compound & space group & system & method & remark & result & measured \\
\hline
ordered K2MgSn0.5Si0.5 & Amm2, orthorhombic & - & DFT-r2SCAN & - & hole effective mass (harmonic mean over directions) 0.997 m₀; G_H 9.09 GPa; polycrystalline Young's modulus (Hill) 22.79 GPa; VRH Poisson's ratio 0.253; v_L (polycrystal) 3.726 km s⁻¹ & - \\
Rb2AgAuCl5F & Fmm2, orthorhombic & in the unit cell of Cs2AgAuCl5F & DFT-HSE06 & - & calculated VBM–CBM gap 2.06 eV & - \\
AuSb3O6 & P2/m & at 15 GPa & DFT-HSE06 & - & calculated min. direct gap 1.749 eV & - \\
Fe5Co2Ni5 & C2/m, monoclinic & - & DFT-r2SCAN & - & unit-cell edge length a 10.97 Å; cell length b 3.608 Å; cell parameter along the c axis 7.664 Å; D_calc 8.559 g/cm³; mean nearest-neighbor separation 2.453 Å; lattice parameter β (conventional cell) 117.9 degrees & - \\
CuHg2AlTe4 & Pmn21 & -3% uniaxial strain along [100] & PBEsol0 & - & calculated VBM–CBM gap 1.41 eV & - \\
C3H3N7O3 & P-1, triclinic & - & CAM-B3LYP & - & calculated min. direct gap 7.515 eV & - \\
Al7As3P4 & R3m, rhombohedral & - & DFT-PBEsol & - & atomic volume 21.5 Å^3/atom & - \\
CsNa2Bi & R-3m & - & DFT-PBEsol & - & atomic volume 39.1 Å^3/atom & - \\
InGaMgO4 & R3m, rhombohedral & - & DFT-r2SCAN & - & formation energy -2.25 eV atom⁻¹ & - \\
Ag2ZnSiSe2Te2 & C2, monoclinic & in the unit cell of Ag2CdSiSe2Te2 & MVS & - & calculated min. direct gap 1.165 eV & - \\
C4H8N2O3 & P21, monoclinic & under 2 GPa & r2SCAN+D3(BJ) & - & atomic volume 7.3 Å^3/atom & C4H8N2O3 (P21) at ambient pressure: volume 8.03 Å³/atom (90 K, diffraction) \\
K2CuAgHf2S6 & Amm2, orthorhombic & - & rev-vdW-DF2 & - & formation energy -1.34 eV atom⁻¹ & - \\
Co2B & I4/mcm, tetragonal & - & HSE12s & doubtful: it relaxed to a cell whose proportions differ from the given one's by over 8% & N(E) within ~0.2 eV of E_F 0.217 states/eV per atom; spin polarization near E_F -25.54 %; maximum atom-resolved spin moment 2.009 μ_B & ordered moment 0.764 μB (for Co, saturation magnetization) \\
beta-CuGaO2 & - & (010)-plane biaxial strain: -2.4% & MACE-MPA-0 (machine-learned potential) & - & strain energy per atom 3.760 meV/atom; average in-plane stress (tensile positive) -1.977 GPa & - \\
1T-HfSe2 & P-3m1 & +1.5% uniaxial strain along [1-100] & HSE06+D3 & - & calculated VBM–CBM gap 1.15 eV & HfSe2 (P-3m1): band gap 1.13 eV (n-type) \\
SnO & Pmn21, orthorhombic & - & r2SCAN+rVV10 & - & effective mass of electrons 0.35 m₀ & - \\